[PET-MAD-S 1.6 (machine-learned potential)] trigonal GeSi2 (P-3m1), uniaxial strain ε = +2.4% along [1-100]: volume = 21 Å³/atom
[DFT-PBEsol] Heusler Co2GaMn (Fm-3m): lattice constant a = 5.633 Å, density = 9.013 g/cm³, mean distance to the nearest neighbour = 2.439 Å, shortest distance from Mn to its first shell of neighbours = 2.439 Å, longest distance from Mn to its first shell of neighbours = 2.439 Å; vs measured: a = 5.767 Å (Heusler)
[DFT-PBEsol] RuO2 (P42/mnm): volume = 10 Å³/atom; vs measured: volume 10.46 Å³/atom (diffraction)
[DFT-PBEsol] orthorhombic Ga4Mo (Immm): density of states within about 0.2 eV of the Fermi level = 0.339 states/eV per atom
[DFT-PBEsol] perovskite KO3Ta (remark: doubtful): hole mass (harmonic mean over directions) = 1.499 m_e
[DFT-PBE] rhombohedral NiPt (R-3m): density of states within about 0.2 eV of the Fermi level = 1.402 states/eV per atom, mean Fermi velocity = 3.456 10⁵ m/s, spin polarisation near the Fermi level = -61.15 %, largest spin moment on one atom = 0.773 μB; vs measured: Ni0.5Pt0.5 (alloy, Fm-3m): ordered moment 0.28 μB (for Ni, magnetic diffuse neutron scattering)
[GFN1-xTB (tight binding)] monoclinic ordered Sn0.0625Si0.4375Ge0.5 (Cm), ε_biax = -2.4% in the (100) plane: energy relative to the unstrained cell = 13.60 meV/atom, mean in-plane stress, positive in tension = -3.955 GPa
[DFT-PBE] monoclinic ordered Mg0.25Zn0.75O (Pm), external pressure of 2 GPa: volume = 12 Å³/atom
[DFT-PBE] orthorhombic O5TiW (Pmc2_1): computed smallest direct gap = 2.358 eV
[PBEsol+U] tetragonal Ca2O6SnTi (P4/mmm) (remark: doubtful): hole mass (harmonic mean over directions) = 1.116 m_e
[DFT-PBEsol] cubic AgCs2F6Ga (Fm-3m): shear modulus (Hill average) = 14.01 GPa, Young's modulus (Hill average) = 38.52 GPa, elastic constant C11 = 65.25 GPa, elastic constant C12 = 44.64 GPa, elastic constant C44 = 17.20 GPa
[DFT (r2SCAN)] orthorhombic Hf2MgO5 (Cmcm), uniaxial strain ε = -1.6% along [010]: lattice constant a = 3.964 Å, lattice constant b = 10.10 Å, lattice constant c = 10.40 Å, density = 7.362 g/cm³, mean distance to the nearest neighbour = 2.001 Å, shortest distance from Hf to its first shell of neighbours = 1.955 Å
[DFT-PBEsol] orthorhombic Hf3N8Nb5 (Fmm2), ε_biax = +1.5% in the (001) plane: energy relative to the unstrained cell = 9.253 meV/atom, mean in-plane stress, positive in tension = 9.310 GPa
[DFT-PBE] monoclinic Ge2PdPt3Si2 (Pm), biaxially strained by +1.5% in the (010) plane, cell otherwise fixed: density of states within about 0.2 eV of the Fermi level = 0.281 states/eV per atom
[PET-OMat-S (machine-learned potential)] monoclinic LiS2V (C2/m): energy of formation = -1.1 eV/atom
[MACE-MPA-0 (machine-learned potential)] cubic CaLu2S4 (Fd-3m): lowest optical phonon at the zone centre (negative if imaginary) = 47.22 cm⁻¹
[rev-vdW-DF2] WTiSe2Te2 (P-6m2), +1.5% biaxial strain in the (0001) plane: lattice constant a = 3.574 Å, lattice constant c = 13.08 Å, density = 7.402 g/cm³, mean distance to the nearest neighbour = 2.674 Å, shortest distance from Ti to its first shell of neighbours = 2.601 Å, longest distance from Ti to its first shell of neighbours = 2.601 Å
[DFT-PBEsol] monoclinic As3GaIn4Sb2 (Cm), ε_biax = +1.6% in the (010) plane: lattice constant a = 14.73 Å, lattice constant b = 4.324 Å, lattice constant c = 10.85 Å, density = 5.510 g/cm³, mean distance to the nearest neighbour = 2.634 Å, shortest distance from Sb to its first shell of neighbours = 2.684 Å
[DFT-PBEsol] tetragonal AlGa3In4N8 (P-4), biaxially strained by +3% in the (001) plane, cell otherwise fixed: computed smallest direct gap = 0.370 eV
[DFT-PBE] Sc3FeSi3 (Pnma): largest spin moment on one atom = 0.000 μB
[DFT-PBE] cubic ordered Si0.875Ge0.125 (P-43m): lattice constant a = 5.508 Å, density = 2.675 g/cm³, mean distance to the nearest neighbour = 2.380 Å
[PET-OMat-S (machine-learned potential)] monoclinic GeNi3RuSi3 (Pm): volume = 13 Å³/atom
[PBE+D3(BJ)] monoclinic MoS2Se2W (Cm): lattice constant a = 12.55 Å, lattice constant b = 3.217 Å, lattice constant c = 11.13 Å, density = 7.498 g/cm³, mean distance to the nearest neighbour = 2.443 Å, β of the conventional cell = 98.66 °
[PBE+D3(BJ)] monoclinic Br4CuIn (P2/m): density = 5.185 g/cm³, mean distance to the nearest neighbour = 2.670 Å, lattice constant a = 6.155 Å, lattice constant b = 3.889 Å, lattice constant c = 6.662 Å, β of the conventional cell = 90.44 °